Simulation summary

AlB2-type HfB2 (P6/mmm), -2.4% uniaxial strain along [0001], other dimensions held | PBE | density of states within about 0.2 eV of the Fermi level: 0.105 states/eV per atom | energy relative to the unstrained cell: 8.816 meV/atom | uniaxial stress, positive in tension: -11.66 GPa
AlIr₂Nb (#123) | LDA | density of states within about 0.2 eV of the Fermi level: 0.454 states/eV per atom | mean Fermi velocity: 6.757 10⁵ m/s
cubic Laves phase Al₂Sr | PBEsol | density of states within about 0.2 eV of the Fermi level: 0.512 states/eV per atom | Drude plasma energy (mean over directions): 5.185 eV | resistivity times mean free path, ρλ (mean over directions): 12.97 10⁻¹⁶ Ω m²
AlCu₂Pt (#164) | RPBE | density of states within about 0.2 eV of the Fermi level: 0.432 states/eV per atom | mean Fermi velocity: 6.046 10⁵ m/s
N₃NbTa₂ (#189) | LDA (VWN) | density of states within about 0.2 eV of the Fermi level: 0.128 states/eV per atom
Ni₂ScSn (#225), constrained to the ScPd₂Sn lattice | PBEsol | density of states within about 0.2 eV of the Fermi level: 0.723 states/eV per atom | mean Fermi velocity: 3.678 10⁵ m/s | largest spin moment on one atom: 0.000 μB
AuCuIn (#216) | LDA | density of states within about 0.2 eV of the Fermi level: 0.384 states/eV per atom | mean Fermi velocity: 11.21 10⁵ m/s
GaHPbSi (#156) | PBEsol | density of states within about 0.2 eV of the Fermi level: 0.152 states/eV per atom | mean Fermi velocity: 6.400 10⁵ m/s
shandite-type Ni₃S₂Sn₂, uniaxial [0001] strain of -2.4% | LDA+SOC | density of states within about 0.2 eV of the Fermi level: 0.466 states/eV per atom
Cu₃Ni (#187) | r2SCAN | density of states within about 0.2 eV of the Fermi level: 0.486 states/eV per atom | mean Fermi velocity: 5.750 10⁵ m/s | Drude plasma energy (mean over directions): 6.556 eV | Drude plasma energy (in the basal plane): 6.887 eV | Drude plasma energy (along c): 5.837 eV | resistivity times mean free path, ρλ (mean over directions): 7.227 10⁻¹⁶ Ω m²
AgAlTi (#107) | PBEsol | density of states within about 0.2 eV of the Fermi level: 0.503 states/eV per atom | mean Fermi velocity: 3.787 10⁵ m/s | shear modulus (Hill average): 62.47 GPa | Young's modulus (Hill average): 160.2 GPa | elastic constant C11: 196.1 GPa | elastic constant C12: 79.35 GPa
Al₃Cu (#139) | LDA | density of states within about 0.2 eV of the Fermi level: 0.336 states/eV per atom | mean Fermi velocity: 12.79 10⁵ m/s
cubic ReO3 (Pm-3m), -2.4% biaxial strain in the (001) plane | PBE (remark: doubtful) | density of states within about 0.2 eV of the Fermi level: 0.204 states/eV per atom
TiWAlC (P-6m2) | r2SCAN | density of states within about 0.2 eV of the Fermi level: 0.541 states/eV per atom
body-centered tetragonal indium, +4.5% [001]/[100] shear strain | PBEsol | density of states within about 0.2 eV of the Fermi level: 0.435 states/eV per atom | mean Fermi velocity: 15.01 10⁵ m/s | energy relative to the unstrained cell: 1.673 meV/atom | shear stress: 0.514 GPa
C15 Laves phase BaRh₂ | LDA (VWN) | density of states within about 0.2 eV of the Fermi level: 1.351 states/eV per atom | largest spin moment on one atom: 0.000 μB
B2 RuSc (#221), +1% biaxial strain parallel to (001), zero out-of-plane strain | PBEsol | density of states within about 0.2 eV of the Fermi level: 0.926 states/eV per atom | mean Fermi velocity: 5.193 10⁵ m/s | Drude plasma energy (mean over directions): 7.373 eV | Drude plasma energy (in the basal plane): 7.346 eV | Drude plasma energy (along c): 7.427 eV | resistivity times mean free path, ρλ (mean over directions): 6.409 10⁻¹⁶ Ω m²
N₃TiZr₂ (#139), constrained to the HfZr₂N₃ lattice | LDA | density of states within about 0.2 eV of the Fermi level: 0.377 states/eV per atom
half-Heusler CuMgSn | LDA | density of states within about 0.2 eV of the Fermi level: 0.332 states/eV per atom | mean Fermi velocity: 10.13 10⁵ m/s
CuY (#221) | PBEsol | density of states within about 0.2 eV of the Fermi level: 0.581 states/eV per atom | mean Fermi velocity: 5.862 10⁵ m/s | shear modulus (Hill average): 38.01 GPa | Young's modulus (Hill average): 98.19 GPa | elastic constant C11: 125.0 GPa | elastic constant C12: 55.34 GPa; vs lab value: C11 113.4 GPa (300 K, experiment quoted from Morris et al. 2004), C12 48.4 GPa (300 K, experiment quoted from Morris et al. 2004)
NbCo2Al (P4/mmm), on the lattice of NbRu2Al | LDA | density of states within about 0.2 eV of the Fermi level: 1.060 states/eV per atom | mean Fermi velocity: 2.108 10⁵ m/s | spin polarisation near the Fermi level: 13.46 % | largest spin moment on one atom: 0.754 μB; vs lab value: unstrained NbCo2Al (Fm-3m): ordered moment 0.67 μB (for Co)
fcc silver, pressurized to 1.5 GPa | AM05 (remark: doubtful) | density of states within about 0.2 eV of the Fermi level: 0.261 states/eV per atom
yttrium phosphide (#225) | PBEsol | density of states within about 0.2 eV of the Fermi level: 0.114 states/eV per atom | shear modulus (Hill average): 61.98 GPa | Young's modulus (Hill average): 151.8 GPa | elastic constant C11: 220.9 GPa | elastic constant C12: 27.08 GPa | elastic constant C44: 45.59 GPa
TiMoN (I-4m2) | LDA | density of states within about 0.2 eV of the Fermi level: 0.523 states/eV per atom